Relaxed structures from a DFT study of interstitial Mn in GeAsSe (Pnna)

They can include metastable forms and reference structures, such as a clean host or a free molecule. Learned potentials proposed many of the starting structures, and made any amorphous part.

A periodic cell (As32Ge32MnSe32, atomic moments summing to 4.5 μB), relaxed in r2SCAN+rVV10:
97
Lattice="10.1717 10.1885 0 10.1717 -10.1885 0 10.1717 0 -11.9088" pbc="T T T"
As 19.86 -5.858 -10.673
Se 20.758 -1.542 -10.697
Se 15.614 -1.547 -10.611
Se 17.475 1.619 -10.615
Se 22.65 1.554 -10.619
As 18.142 -4.12 -10.506
Se 12.25 1.469 -10.488
Se 27.382 1.522 -10.538
As 14.896 -5.984 -10.353
As 23.337 -4.24 -10.439
Se 10.489 -1.577 -10.413
As 14.865 4.158 -10.366
As 13.16 -4.227 -10.337
Se 25.985 -1.775 -10.334
As 19.982 4.234 -10.331
As 18.225 5.96 -10.286
Ge 21.643 0.005 -9.155
Ge 19.285 -2.491 -9.079
Ge 16.531 0.045 -9.127
Ge 19.133 -7.737 -9.007
Ge 21.516 -5.106 -8.999
Ge 14.274 -2.556 -8.914
Ge 26.762 -0.036 -8.857
Ge 13.693 2.529 -8.937
Ge 23.996 2.535 -8.913
Ge 18.882 2.553 -8.938
Ge 16.634 -5.104 -8.818
Ge 24.274 -2.653 -8.82
Ge 11.416 -0.055 -8.843
Ge 19.296 7.578 -8.768
Ge 16.515 5.036 -8.74
Ge 21.663 5.09 -8.73
As 18.231 -0.859 -7.572
As 23.241 -0.88 -7.48
As 14.882 0.921 -7.505
As 19.986 0.877 -7.543
Se 17.569 -6.725 -7.405
Se 20.686 -3.511 -7.448
As 13.232 -0.912 -7.417
As 24.999 0.862 -7.408
Se 12.225 3.564 -7.379
Se 15.708 -3.539 -7.298
As 8.042 -0.974 -7.279
Se 17.478 3.481 -7.252
Se 22.545 3.462 -7.271
Se 10.6 -3.568 -7.169
Se 15.558 6.579 -7.208
As 9.792 0.728 -7.125
As 10.636 -0.782 -4.703
Se 9.784 3.556 -4.721
Se 14.892 3.593 -4.716
Se 13.038 6.718 -4.653
Se 14.871 -6.705 -4.611
Se 8.108 -3.553 -4.567
Se 13.082 -3.505 -4.562
Se 18.199 -3.462 -4.629
As 12.344 0.975 -4.591
As 15.648 -0.872 -4.52
As 7.164 0.882 -4.474
As 17.407 0.888 -4.489
Se 20.021 3.515 -4.509
As 5.477 -0.917 -4.402
As 20.724 -0.88 -4.383
As 22.477 0.863 -4.351
Ge 8.884 5.079 -3.164
Ge 14.001 5.159 -3.17
Ge 13.935 -5.13 -3.113
Ge 16.646 -2.587 -3.076
Ge 11.237 2.593 -3.103
Ge 16.374 2.654 -3.126
Ge 9.012 -5.069 -2.969
Ge 6.658 -2.537 -2.981
Ge 8.966 0.008 -3.03
Ge 13.916 -0.001 -2.989
Ge 6.121 2.519 -2.97
Ge 11.647 7.641 -2.957
Ge 11.236 -7.683 -2.864
Ge 11.567 -2.493 -2.918
Ge 3.825 -0.042 -2.779
Ge 19.048 0.059 -2.839
As 5.495 -4.168 -1.552
As 15.648 -4.231 -1.558
As 7.221 4.21 -1.557
As 12.31 4.233 -1.602
As 10.554 5.951 -1.56
Se 9.854 1.567 -1.473
Se 14.814 1.691 -1.511
As 17.37 4.233 -1.526
As 12.381 -6.06 -1.429
Se 8.113 -1.519 -1.409
Se 18.026 -1.533 -1.351
As 10.68 -4.29 -1.303
Se 2.879 -1.61 -1.284
Se 13.242 -1.498 -1.327
Se 4.741 1.541 -1.285
Se 9.745 -8.632 -1.245
Mn 16.154 -0.079 -0.295

A periodic cell (As32Ge32MnSe32, charge +2, atomic moments summing to 4.5 μB), relaxed in r2SCAN+rVV10:
97
Lattice="10.1717 10.1885 0 10.1717 -10.1885 0 10.1717 0 -11.9088" pbc="T T T"
Se 15.644 -1.61 -10.62
Se 20.722 -1.597 -10.628
Se 12.367 1.584 -10.621
Se 17.448 1.6 -10.608
Se 22.589 1.563 -10.595
Se 20.663 8.616 -10.608
As 19.963 -5.966 -10.388
As 13.128 -4.229 -10.358
As 18.202 -4.23 -10.384
As 23.319 -4.235 -10.414
Se 25.959 -1.644 -10.442
Se 27.461 1.662 -10.411
As 14.899 4.208 -10.374
As 19.966 4.219 -10.352
As 18.233 5.971 -10.351
As 14.862 -5.979 -10.333
Ge 11.481 -0.015 -9.136
Ge 16.544 -0.006 -9.137
Ge 21.598 0.004 -9.131
Ge 19.302 -2.545 -8.966
Ge 13.78 2.541 -8.957
Ge 14.236 -2.553 -8.946
Ge 24.289 -2.591 -8.869
Ge 26.712 -0.006 -8.86
Ge 18.849 2.555 -8.936
Ge 23.93 2.551 -8.893
Ge 19.317 7.641 -8.899
Ge 18.967 -7.588 -8.849
Ge 16.546 -5.087 -8.757
Ge 21.642 -5.081 -8.79
Ge 16.548 5.099 -8.762
Ge 21.628 5.103 -8.748
As 13.142 -0.874 -7.524
As 18.215 -0.871 -7.532
As 23.226 -0.877 -7.481
As 9.868 0.886 -7.485
As 14.884 0.877 -7.534
As 19.952 0.885 -7.519
As 8.132 -0.869 -7.389
As 24.96 0.878 -7.398
Se 17.474 -6.676 -7.259
Se 10.585 -3.479 -7.251
Se 15.647 -3.496 -7.268
Se 20.723 -3.497 -7.302
Se 12.378 3.525 -7.299
Se 17.447 3.52 -7.266
Se 15.631 6.714 -7.279
Se 22.506 3.509 -7.25
Se 18.196 -3.523 -4.676
Se 9.797 3.472 -4.67
Se 14.828 3.456 -4.659
Se 13.075 6.661 -4.672
Se 14.88 -6.714 -4.648
Se 7.97 -3.523 -4.65
Se 13.072 -3.525 -4.64
Se 19.945 3.472 -4.637
As 15.632 -0.895 -4.491
As 20.779 -0.904 -4.465
As 12.267 0.867 -4.451
As 17.392 0.855 -4.503
As 5.469 -0.883 -4.4
As 10.542 -0.9 -4.391
As 7.218 0.859 -4.407
As 22.494 0.875 -4.406
Ge 8.892 -5.094 -3.158
Ge 13.963 -5.131 -3.159
Ge 8.899 5.058 -3.172
Ge 13.97 5.09 -3.164
Ge 16.679 -2.624 -3.108
Ge 16.364 2.586 -3.092
Ge 11.208 -7.645 -2.981
Ge 6.571 -2.552 -2.981
Ge 11.66 -2.567 -2.981
Ge 6.122 2.528 -2.975
Ge 11.197 2.537 -2.986
Ge 11.679 7.622 -3.001
Ge 13.94 -0.054 -2.903
Ge 19.106 0.022 -2.928
Ge 3.81 -0.006 -2.793
Ge 8.881 -0.004 -2.791
As 15.647 -4.233 -1.578
As 7.224 4.213 -1.56
As 12.293 4.222 -1.563
As 17.377 4.222 -1.563
As 10.559 5.962 -1.573
As 15.632 5.968 -1.559
As 12.291 -5.973 -1.539
As 10.551 -4.218 -1.547
Se 18.17 -1.622 -1.431
Se 14.89 1.581 -1.398
Se 9.78 -8.65 -1.333
Se 2.887 -1.603 -1.321
Se 7.978 -1.602 -1.312
Se 13.083 -1.575 -1.326
Se 4.708 1.591 -1.303
Se 9.795 1.595 -1.31
Mn 16.583 0.017 -0.33

A periodic cell (As32Ge32MnSe32, charge -4, atomic moments summing to 4.5 μB), relaxed in r2SCAN+rVV10:
97
Lattice="10.1717 10.1885 0 10.1717 -10.1885 0 10.1717 0 -11.9088" pbc="T T T"
Se 16.948 2.322 -11.137
Mn 15.034 0.802 -10.879
As 14.742 4.443 -10.785
Se 25.801 -1.449 -10.674
Se 27.687 1.634 -10.583
Se 20.808 8.591 -10.608
As 23.162 -3.993 -10.464
Se 12.553 1.508 -10.506
As 19.913 4.165 -10.451
As 18.3 6.008 -10.542
As 14.851 -6.034 -10.298
As 19.982 -5.923 -10.299
As 13.138 -4.263 -10.298
Se 15.774 -1.571 -10.264
Se 20.471 -1.393 -10.311
Se 22.351 1.561 -10.323
As 18.221 -4.203 -10.211
Ge 18.622 2.205 -9.245
Ge 11.573 -0.078 -9.053
Ge 26.727 0.053 -9.109
Ge 16.494 5.104 -9.134
Ge 24.379 -2.457 -9.032
Ge 19.311 7.633 -9.019
Ge 18.932 -7.631 -8.907
Ge 21.734 -5.039 -8.774
Ge 14.195 -2.628 -8.782
Ge 23.898 2.545 -8.823
Ge 14.136 2.636 -8.778
Ge 21.527 5.006 -8.812
Ge 16.524 -5.17 -8.686
Ge 21.471 0.034 -8.687
Ge 16.697 0.212 -8.684
Ge 19.241 -2.574 -8.65
As 8.086 -0.866 -7.561
Se 17.291 3.494 -7.596
As 9.861 0.869 -7.527
As 25.086 0.895 -7.453
Se 15.641 6.635 -7.494
As 23.392 -0.896 -7.416
Se 10.467 -3.561 -7.316
As 13.055 -1.019 -7.334
Se 12.362 3.503 -7.31
Se 17.515 -6.732 -7.214
Se 20.84 -3.539 -7.187
Se 22.547 3.593 -7.179
Se 15.611 -3.632 -7.148
As 18.125 -1.089 -7.068
As 14.746 0.715 -7.134
As 19.811 0.728 -6.985
Se 18.462 -3.32 -4.767
As 20.782 -0.735 -4.789
Se 19.958 3.609 -4.716
Se 7.944 -3.451 -4.595
As 15.702 -0.8 -4.617
As 22.545 0.97 -4.561
Se 9.858 3.484 -4.552
Se 14.865 3.577 -4.644
Se 15.067 -6.514 -4.492
Se 13.191 -3.529 -4.49
As 17.361 1.01 -4.544
Se 13.051 6.734 -4.541
As 5.498 -0.866 -4.396
As 12.28 0.866 -4.38
As 10.566 -0.906 -4.338
As 7.247 0.881 -4.318
Ge 8.922 5.202 -3.158
Ge 11.243 -7.584 -3.108
Ge 8.893 -5.054 -3.145
Ge 16.718 -2.633 -3.13
Ge 19.088 0.013 -3.099
Ge 13.924 5.112 -3.106
Ge 16.3 2.6 -3.025
Ge 14.111 -5.042 -2.875
Ge 6.528 -2.526 -2.916
Ge 11.72 -2.537 -2.917
Ge 3.715 -0.033 -2.911
Ge 14.071 -0.024 -2.923
Ge 11.237 2.523 -2.887
Ge 6.238 2.586 -2.861
Ge 11.507 7.745 -2.913
Ge 8.915 -0.018 -2.72
As 17.395 4.237 -1.552
As 12.249 -5.98 -1.526
As 10.555 -4.187 -1.528
Se 18.238 -1.527 -1.537
Se 20.026 1.534 -1.515
Se 4.475 1.689 -1.457
As 12.338 4.185 -1.458
As 10.615 5.917 -1.452
As 15.628 5.971 -1.509
Se 14.93 1.564 -1.376
As 7.393 4.205 -1.413
Se 3.03 -1.587 -1.297
Se 13.141 -1.523 -1.311
As 15.771 -4.302 -1.181
Se 7.92 -1.561 -1.232
Se 9.821 1.557 -1.219

A periodic cell (As32Ge32MnSe32, charge +1, atomic moments summing to 3.9 μB), relaxed in r2SCAN+rVV10:
97
Lattice="10.1717 10.1885 0 10.1717 -10.1885 0 10.1717 0 -11.9088" pbc="T T T"
Mn 28.124 -0.877 -11.006
Se 25.617 -1.519 -10.843
Se 15.66 -1.604 -10.628
Se 20.717 -1.6 -10.606
Se 12.326 1.593 -10.6
Se 17.467 1.603 -10.597
Se 22.522 1.601 -10.612
Se 27.619 1.63 -10.535
Se 20.497 8.629 -10.477
As 14.892 -5.973 -10.373
As 13.134 -4.25 -10.364
As 18.227 -4.225 -10.36
As 23.302 -4.232 -10.391
As 14.881 4.212 -10.376
As 19.98 -5.963 -10.335
As 19.972 4.246 -10.309
As 18.256 6.012 -10.226
Ge 11.434 0.044 -9.07
Ge 16.553 -0.006 -9.131
Ge 21.619 0.005 -9.125
Ge 14.241 -2.554 -8.971
Ge 24.408 -2.527 -9.015
Ge 26.791 -0.105 -8.996
Ge 23.977 2.516 -8.964
Ge 18.917 -7.607 -8.861
Ge 19.312 -2.545 -8.929
Ge 13.769 2.548 -8.947
Ge 18.856 2.555 -8.911
Ge 16.548 -5.082 -8.76
Ge 21.65 -5.064 -8.749
Ge 16.521 5.08 -8.747
Ge 21.678 5.072 -8.712
Ge 19.282 7.6 -8.618
As 13.131 -0.893 -7.535
As 18.213 -0.867 -7.506
As 23.296 -0.899 -7.545
As 25.052 0.84 -7.516
As 14.867 0.865 -7.541
As 19.964 0.876 -7.504
As 9.872 0.962 -7.408
Se 17.435 -6.674 -7.259
Se 15.633 -3.487 -7.277
Se 20.733 -3.481 -7.257
Se 12.407 3.541 -7.267
Se 22.598 3.46 -7.261
Se 15.687 6.788 -7.338
As 8.129 -0.779 -7.216
Se 17.431 3.506 -7.246
Se 10.703 -3.525 -7.149
Se 18.126 -3.559 -4.686
Se 7.986 -3.536 -4.66
Se 9.788 3.467 -4.671
Se 14.887 3.472 -4.658
Se 19.972 3.46 -4.654
Se 13.105 6.67 -4.667
Se 14.9 -6.726 -4.617
Se 13.114 -3.528 -4.631
As 20.787 -0.879 -4.471
As 5.477 -0.894 -4.387
As 10.567 -0.892 -4.42
As 15.62 -0.882 -4.419
As 7.22 0.853 -4.387
As 12.315 0.855 -4.422
As 17.373 0.861 -4.445
As 22.529 0.87 -4.416
Ge 8.889 -5.126 -3.171
Ge 8.89 5.062 -3.18
Ge 13.99 5.075 -3.172
Ge 13.981 -5.133 -3.138
Ge 16.677 -2.618 -3.061
Ge 11.238 -7.653 -2.994
Ge 6.59 -2.57 -2.986
Ge 11.661 -2.567 -3.001
Ge 11.213 2.531 -3.004
Ge 16.306 2.536 -2.987
Ge 11.676 7.626 -3.018
Ge 19.112 0.027 -2.912
Ge 6.141 2.524 -2.939
Ge 3.82 -0.013 -2.778
Ge 8.907 -0.02 -2.804
Ge 13.967 -0.008 -2.794
As 10.55 -4.23 -1.575
As 12.309 4.207 -1.581
As 17.396 4.206 -1.552
As 10.572 5.952 -1.598
As 15.652 5.954 -1.565
As 12.292 -5.978 -1.541
As 15.647 -4.238 -1.541
Se 18.318 -1.73 -1.494
As 7.239 4.223 -1.535
Se 9.801 -8.627 -1.342
Se 2.862 -1.598 -1.315
Se 8.008 -1.621 -1.323
Se 13.043 -1.602 -1.322
Se 4.716 1.579 -1.277
Se 9.813 1.584 -1.325
Se 14.913 1.573 -1.312

A periodic cell (As32Ge32MnSe32, charge +1, atomic moments summing to 3.8 μB), relaxed in r2SCAN+rVV10:
97
Lattice="10.1717 10.1885 0 10.1717 -10.1885 0 10.1717 0 -11.9088" pbc="T T T"
Se 15.626 -1.598 -10.614
Se 20.719 -1.585 -10.557
Se 25.77 -1.585 -10.591
Se 12.345 1.597 -10.583
Se 17.469 1.576 -10.589
Se 27.625 1.596 -10.577
Se 20.707 8.585 -10.581
As 14.866 -5.975 -10.354
As 13.108 -4.242 -10.361
As 18.215 -4.229 -10.357
Se 22.384 1.698 -10.432
As 19.96 -5.973 -10.333
As 23.289 -4.228 -10.345
As 14.865 4.217 -10.337
As 19.937 4.219 -10.319
As 18.198 5.963 -10.333
Ge 11.436 0.003 -9.101
Ge 16.522 -0.006 -9.116
Ge 26.712 -0.005 -9.107
Ge 14.197 -2.543 -8.953
Ge 21.58 -0.04 -9
Ge 18.85 -7.635 -8.905
Ge 19.276 -2.554 -8.907
Ge 24.378 -2.553 -8.914
Ge 18.835 2.547 -8.896
Ge 13.754 2.552 -8.918
Ge 19.296 7.638 -8.91
Ge 16.531 -5.075 -8.758
Ge 23.995 2.598 -8.838
Ge 21.618 -5.081 -8.733
Ge 16.524 5.099 -8.733
Ge 21.617 5.104 -8.733
As 8.025 -0.877 -7.488
As 13.114 -0.872 -7.508
As 18.159 -0.89 -7.481
As 23.307 -0.883 -7.455
As 9.77 0.873 -7.49
As 14.859 0.875 -7.51
As 25.056 0.865 -7.479
As 19.898 0.864 -7.445
Se 17.408 -6.676 -7.264
Se 15.608 -3.484 -7.277
Se 10.544 -3.493 -7.242
Se 20.711 -3.477 -7.246
Se 12.346 3.509 -7.25
Se 17.415 3.505 -7.242
Se 22.535 3.533 -7.22
Se 15.628 6.703 -7.247
Se 13.073 -3.539 -4.656
As 12.243 0.8 -4.657
Se 9.659 3.512 -4.735
Se 14.883 -6.712 -4.633
Se 7.951 -3.543 -4.63
Se 18.097 -3.482 -4.649
Se 14.829 3.41 -4.567
Se 19.946 3.46 -4.633
Se 13.074 6.677 -4.65
As 10.502 -0.95 -4.48
As 5.491 -0.876 -4.367
As 15.634 -0.856 -4.382
As 20.722 -0.878 -4.396
As 7.226 0.885 -4.37
As 17.384 0.887 -4.354
As 22.476 0.862 -4.395
Ge 11.242 2.591 -3.249
Ge 8.842 5.107 -3.183
Ge 8.861 -5.138 -3.147
Ge 13.964 -5.123 -3.147
Ge 13.989 5.108 -3.148
Ge 11.204 -7.657 -2.964
Ge 6.582 -2.557 -2.952
Ge 11.606 -2.604 -3.045
Ge 11.657 7.635 -2.986
Ge 16.716 -2.539 -2.948
Ge 13.91 0.074 -2.876
Ge 6.113 2.55 -2.943
Ge 16.271 2.523 -2.892
Ge 8.918 -0.05 -2.83
Ge 3.801 -0.002 -2.781
Ge 19.065 -0.009 -2.773
As 10.536 -4.241 -1.567
As 12.261 4.189 -1.648
As 10.537 5.95 -1.588
As 12.291 -5.976 -1.537
As 15.625 -4.235 -1.538
As 7.215 4.236 -1.538
As 17.379 4.219 -1.505
As 15.637 5.969 -1.524
Se 13.084 -1.689 -1.352
Se 10.011 1.552 -1.405
Se 9.803 -8.604 -1.286
Se 2.886 -1.603 -1.309
Se 8.021 -1.596 -1.302
Se 18.158 -1.611 -1.294
Se 4.7 1.594 -1.283
Se 15.035 1.522 -1.074
Mn 12.519 0.788 -0.899

A periodic cell (As16Ge16MnSe16, charge -1, atomic moments summing to 3.7 μB), relaxed in r2SCAN+rVV10 with forces of up to 0.19 eV/Å left:
49
Lattice="10.1717 0 0 0 10.1885 0 0 0 11.9088" pbc="T T T"
As 8.531 5.416 0.958
Se 0.394 8.722 1.088
Se 2.398 1.519 1.442
As 0.01 3.72 1.383
Se 7.126 1.614 1.489
As 4.811 4.167 1.608
As 3.09 5.929 1.563
Se 5.369 8.702 1.577
Ge 9.102 7.345 2.398
Ge 6.749 5.284 2.731
Ge 1.207 10.165 2.79
Ge 8.748 2.534 2.989
Ge 1.34 4.991 3.023
Ge 6.266 0.179 3.162
Ge 3.677 2.578 3.161
Ge 3.915 7.586 3.189
Mn 6.889 7.668 3.377
Se 0.257 6.664 4.287
As 9.785 0.882 4.423
Se 7.506 3.864 4.505
As 2.712 9.254 4.493
As 4.475 0.837 4.681
Se 2.228 3.627 4.723
As 7.912 9.536 4.719
Se 5.271 6.793 4.955
Se 4.632 3.544 7.245
Se 2.735 6.676 7.277
Se 7.971 6.71 7.303
Se 9.777 3.547 7.374
As 5.46 9.396 7.49
As 2.07 0.949 7.591
As 7.195 0.979 7.566
As 0.332 9.372 7.567
Ge 3.724 5.125 8.755
Ge 8.841 5.146 8.844
Ge 6.04 2.632 8.946
Ge 6.525 7.708 8.922
Ge 1.445 7.706 8.979
Ge 3.805 0.062 9.115
Ge 0.986 2.595 9.073
Ge 8.825 0.067 9.18
As 5.404 6.042 10.33
As 7.115 4.286 10.405
As 0.339 6.064 10.424
As 2.077 4.32 10.45
Se 4.625 1.692 10.617
Se 2.955 8.622 10.587
Se 7.902 8.633 10.634
Se 9.723 1.631 10.715

A periodic cell (As16Ge16MnSe16, charge -1, atomic moments summing to 3.5 μB), relaxed in r2SCAN+rVV10 with forces of up to 0.17 eV/Å left:
49
Lattice="10.1717 0 0 0 10.1885 0 0 0 11.9088" pbc="T T T"
Se 6.914 2.255 0.845
As 4.424 4.467 1.195
Se 2.185 1.496 1.278
Se 0.208 8.696 1.336
Se 5.581 8.754 1.396
As 8.158 5.842 1.471
As 2.775 6.216 1.485
As 9.842 4.058 1.642
Ge 3.703 2.582 2.747
Ge 6.287 4.979 2.843
Ge 1.262 10.176 2.849
Ge 4.089 7.692 2.922
Mn 6.187 2.387 3.023
Ge 9.091 7.566 2.993
Ge 8.651 2.459 3.118
Ge 1.326 5.106 3.134
Ge 6.462 10.173 3.096
As 2.924 9.249 4.404
As 9.806 0.8 4.526
Se 2.42 3.54 4.517
Se 5.455 6.529 4.478
As 4.663 0.767 4.639
Se 0.39 6.662 4.638
As 8.096 9.153 4.594
Se 7.412 3.715 4.793
Se 9.905 3.471 7.218
Se 8.052 6.684 7.207
Se 4.779 3.461 7.291
Se 2.948 6.606 7.258
As 5.549 9.295 7.418
As 2.177 0.854 7.452
As 7.287 0.875 7.481
As 0.456 9.267 7.49
Ge 8.938 5.065 8.685
Ge 3.858 5.043 8.78
Ge 1.102 2.512 8.924
Ge 1.546 7.594 8.918
Ge 6.618 7.618 8.877
Ge 6.184 2.507 8.968
Ge 3.857 10.153 9.022
Ge 8.942 10.152 9.078
As 0.417 5.938 10.315
As 5.538 5.954 10.34
As 2.161 4.204 10.378
As 7.288 4.221 10.364
Se 2.986 8.56 10.544
Se 4.732 1.52 10.578
Se 9.816 1.582 10.564
Se 8.031 8.564 10.56

A periodic cell (As32Ge32MnSe32, charge -1, atomic moments summing to 3.8 μB), relaxed in r2SCAN+rVV10:
97
Lattice="10.1717 10.1885 0 10.1717 -10.1885 0 10.1717 0 -11.9088" pbc="T T T"
Se 12.509 2.075 -10.898
Se 20.719 -1.605 -10.577
Se 25.771 -1.628 -10.6
Se 10.637 -1.519 -10.561
Se 22.545 1.574 -10.604
Se 27.603 1.588 -10.623
Se 15.525 -1.545 -10.487
Se 17.336 1.596 -10.47
As 14.86 -5.956 -10.354
As 19.928 -5.948 -10.368
As 18.18 -4.203 -10.354
As 19.943 4.177 -10.361
As 18.237 5.959 -10.386
As 13.116 -4.207 -10.324
As 23.272 -4.23 -10.242
As 14.84 4.263 -9.965
Ge 21.618 0.006 -9.103
Ge 26.711 -0.016 -9.144
Ge 11.554 0.144 -9.067
Ge 16.431 0.009 -8.954
Ge 19.357 7.687 -8.999
Ge 18.874 -7.683 -8.946
Ge 19.264 -2.532 -8.917
Ge 24.377 -2.513 -8.886
Ge 18.826 2.563 -8.888
Ge 23.945 2.553 -8.941
Ge 16.534 -5.097 -8.752
Ge 14.159 -2.57 -8.807
Ge 13.634 2.457 -8.83
Ge 21.598 5.084 -8.759
Ge 21.546 -5.099 -8.706
Ge 16.672 5.219 -8.652
As 8.006 -0.905 -7.545
As 18.199 -0.865 -7.453
As 23.29 -0.831 -7.476
As 9.724 0.818 -7.48
As 19.944 0.88 -7.501
As 25.061 0.887 -7.533
Se 17.461 -6.694 -7.299
Se 10.514 -3.517 -7.275
As 12.999 -1.01 -7.332
As 14.73 0.805 -7.336
Se 22.529 3.5 -7.273
Se 15.675 -3.516 -7.23
Se 20.654 -3.486 -7.234
Se 12.168 3.445 -7.22
Se 17.492 3.575 -7.189
Se 15.624 6.754 -7.196
Se 13.249 -3.367 -4.769
Se 14.907 -6.775 -4.692
Se 7.975 -3.468 -4.662
Se 14.879 3.599 -4.665
Se 19.968 3.587 -4.66
Se 18.229 -3.326 -4.631
Se 9.748 3.56 -4.62
Se 13.027 6.737 -4.596
As 10.617 -0.845 -4.46
As 15.751 -0.658 -4.548
As 7.287 0.78 -4.512
As 5.455 -0.89 -4.437
As 22.443 0.888 -4.418
As 12.299 0.955 -4.445
As 17.479 1.042 -4.417
As 20.67 -0.859 -4.346
Ge 14.095 -5.048 -3.285
Ge 8.871 5.225 -3.174
Ge 8.906 -5.014 -3.146
Ge 11.807 -2.485 -3.083
Ge 6.299 2.533 -3.129
Ge 13.948 5.133 -3.13
Ge 11.138 -7.655 -3.017
Ge 6.556 -2.531 -2.992
Ge 16.522 -2.529 -2.995
Ge 11.178 2.591 -2.983
Ge 16.32 2.661 -3.009
Ge 14.061 0.099 -2.929
Ge 11.63 7.697 -2.921
Ge 3.792 0.012 -2.842
Ge 8.942 -0.029 -2.84
Ge 18.994 0.052 -2.744
As 12.294 -5.889 -1.839
As 10.635 -4.101 -1.605
As 7.31 4.145 -1.595
As 7.228 -5.881 -1.538
As 12.271 4.254 -1.528
As 10.535 6.018 -1.52
As 15.625 6.027 -1.539
Se 13.181 -1.516 -1.411
Se 5.045 1.43 -1.367
Se 14.883 1.694 -1.375
Se 9.802 -8.525 -1.28
As 15.516 -4.667 -1.318
Se 8.009 -1.607 -1.342
Se 2.897 -1.51 -1.287
Se 18.011 -1.506 -1.318
Se 9.813 1.556 -1.319
Mn 3.949 3.478 -0.318

A periodic cell (As32Ge32MnSe32, charge -3, atomic moments summing to 3.9 μB), relaxed in r2SCAN+rVV10:
97
Lattice="10.1717 10.1885 0 10.1717 -10.1885 0 10.1717 0 -11.9088" pbc="T T T"
Se 12.402 1.539 -10.676
As 24.951 4.307 -10.714
Se 17.434 1.547 -10.612
Se 27.537 1.475 -10.585
Se 20.693 8.575 -10.647
Se 15.857 -1.7 -10.525
Se 20.718 -1.607 -10.524
Se 25.776 -1.624 -10.519
Se 22.57 1.533 -10.533
As 23.146 5.97 -10.48
As 19.955 -6.04 -10.402
As 23.281 -4.267 -10.372
As 18.283 -4.225 -10.42
As 14.874 4.194 -10.42
As 19.981 4.214 -10.365
As 18.217 5.931 -10.409
Ge 11.426 -0.008 -9.175
Ge 14.136 -2.584 -9.054
Ge 18.79 -7.682 -8.991
Ge 16.444 -5.134 -9.03
Ge 16.619 -0.008 -9.039
Ge 21.664 -0.012 -9.038
Ge 26.635 -0.037 -8.972
Ge 13.8 2.506 -9.005
Ge 18.898 2.525 -8.972
Ge 19.294 7.612 -8.968
Ge 19.312 -2.592 -8.878
Ge 24.356 -2.622 -8.89
Ge 21.608 -5.172 -8.783
Ge 24.042 2.587 -8.849
Ge 16.547 5.063 -8.805
Ge 21.674 5.001 -8.676
As 13.112 -0.895 -7.59
As 9.776 0.882 -7.555
As 8.079 -0.904 -7.501
As 14.858 0.85 -7.538
As 19.972 0.893 -7.458
Se 17.321 -6.673 -7.422
Se 15.515 -3.631 -7.428
As 23.258 -0.992 -7.426
As 18.25 -0.891 -7.435
Se 10.499 -3.517 -7.285
As 24.984 0.751 -7.305
Se 12.4 3.434 -7.317
Se 17.415 3.445 -7.329
Se 15.626 6.594 -7.267
Se 20.73 -3.607 -7.245
Se 22.322 3.283 -7.181
Se 14.881 -6.603 -4.751
As 5.614 -0.724 -4.823
As 22.424 0.953 -4.787
Se 13.025 -3.464 -4.676
Se 18.073 -3.544 -4.736
Se 19.874 3.507 -4.689
Se 9.856 3.584 -4.679
Se 7.976 -3.513 -4.598
As 20.804 -0.894 -4.645
As 7.299 1.022 -4.599
As 10.515 -0.859 -4.397
As 15.596 -0.886 -4.435
As 12.278 0.885 -4.376
As 17.346 0.853 -4.449
Se 14.894 3.511 -4.434
Se 13.341 6.672 -4.423
Ge 11.248 -7.675 -3.188
Ge 13.976 -5.057 -3.216
Ge 3.696 -0.235 -3.244
Ge 8.948 5.189 -3.182
Ge 8.81 -5.146 -3.136
Ge 6.245 -2.609 -3.118
Ge 6.152 2.603 -3.134
Ge 16.733 -2.551 -3.048
Ge 11.604 -2.55 -2.992
Ge 19.158 -0.075 -3.03
Ge 11.206 2.612 -2.973
Ge 8.791 0.084 -2.886
Ge 16.336 2.447 -2.883
Ge 13.953 -0.021 -2.792
Ge 14.076 5.081 -2.818
Ge 12.037 7.956 -2.816
As 12.288 -6.009 -1.677
As 10.548 -4.267 -1.601
As 15.646 -4.205 -1.602
Se 4.601 1.516 -1.638
As 7.226 4.245 -1.63
As 10.593 6.136 -1.63
Se 18.213 -1.597 -1.457
Se 20.159 1.417 -1.482
As 17.547 3.995 -1.451
As 12.187 4.273 -1.453
Se 7.821 -1.471 -1.394
Se 9.727 1.646 -1.371
Se 13.021 -1.617 -1.32
As 5.645 -4.451 -1.162
Se 14.894 1.482 -1.242
Mn 5.268 -0.906 -1.113
Se 3.321 -2.311 -0.761

A periodic cell (As16Ge16MnSe16, charge -3, atomic moments summing to 3.8 μB), relaxed in r2SCAN+rVV10 with forces of up to 0.13 eV/Å left:
49
Lattice="10.1717 0 0 0 10.1885 0 0 0 11.9088" pbc="T T T"
Se 1.777 2.004 1.101
Se 0.37 8.598 1.132
As 4.781 4.442 1.39
As 2.961 6.057 1.45
Se 7.202 1.535 1.585
As 9.684 4.217 1.625
Se 5.731 8.473 1.607
Ge 2.499 9.828 1.576
As 8.079 6.119 1.695
Ge 3.912 2.377 2.576
Ge 1.37 5.021 3.036
Ge 9.366 7.774 3.002
Ge 3.938 7.713 3.057
Ge 8.639 2.584 3.171
Ge 6.308 5.248 3.169
Ge 6.416 10.123 3.185
Mn 1.591 1.062 3.453
Se 2.482 3.42 4.412
Se 0.577 6.639 4.592
As 8.229 9.273 4.579
As 2.845 9.371 4.575
As 9.648 1.041 4.748
Se 7.161 3.666 4.69
As 4.727 0.763 4.801
Se 5.222 6.615 4.755
As 5.534 9.494 7.133
Se 9.808 3.561 7.322
Se 2.919 6.595 7.298
Se 7.859 6.652 7.306
Se 4.69 3.521 7.395
As 2.086 0.962 7.464
As 7.278 1.012 7.451
As 0.393 9.335 7.452
Ge 8.832 5.137 8.796
Ge 3.863 0.013 8.878
Ge 3.807 5.104 8.928
Ge 1.474 7.645 8.871
Ge 6.378 7.735 8.935
Ge 6.154 2.539 9.008
Ge 1.021 2.581 9
Ge 8.856 10.177 9.048
As 7.237 4.206 10.449
As 0.321 6.07 10.372
Se 2.994 8.608 10.429
As 2.033 4.306 10.475
As 5.518 5.95 10.492
Se 8.037 8.559 10.538
Se 4.701 1.483 10.567
Se 9.774 1.531 10.6
